Computed values

We ran PET-OMat-S (machine-learned potential) on InSb-IV (space group No. 63) (+1.2% uniaxial strain along [100]) and found that its volume is 29.8 Å³/atom. Experiment gives unstrained InSb (F-43m) a volume of 33.85 Å³/atom (diffraction).
When LaPt2In2B (lanthanum platinum indium boride) (space group No. 123) is calculated with DFT-PBEsol, the volume is 19.2 Å³/atom.
When Al3P2Sb (space group No. 119) (+1% uniaxial strain along [001]) is calculated with DFT-PBEsol, the energy relative to the unstrained cell is 0.472 meV/atom and the uniaxial stress, positive in tension is 0.691 GPa.
When the Ti-Ir compound Ti2Ir (space group No. 140) (on the lattice of Zr2Ir) is calculated with GAM (remark: without LO-TO splitting), the highest zone-center phonon is 164 cm-1.
We ran hybrid DFT (HSE06) on Ti5NbC3N3 (space group P3m1) and found that its formation energy is -1.38 eV/atom.
When NaGeO6I (space group No. 149) is calculated with AM05, the lowest optical phonon at the zone centre (negative if imaginary) is 132.1 cm⁻¹.
When Fr2Ag5AuS4 (francium silver gold sulfide) (space group No. 12) is calculated with DFT (r2SCAN), the mean electronic relative permittivity is 4.432 and the long-wavelength refractive index (mean over directions) is 2.105.
We ran DFT-PBEsol on SrO (strontium oxide) (space group No. 194) (started as wurtzite) and found that its calculated smallest direct gap is 2.618 eV. Experimentally, SrO (NaCl structure, Fm-3m) has a smallest direct gap of 5.79 eV (2 K, at X).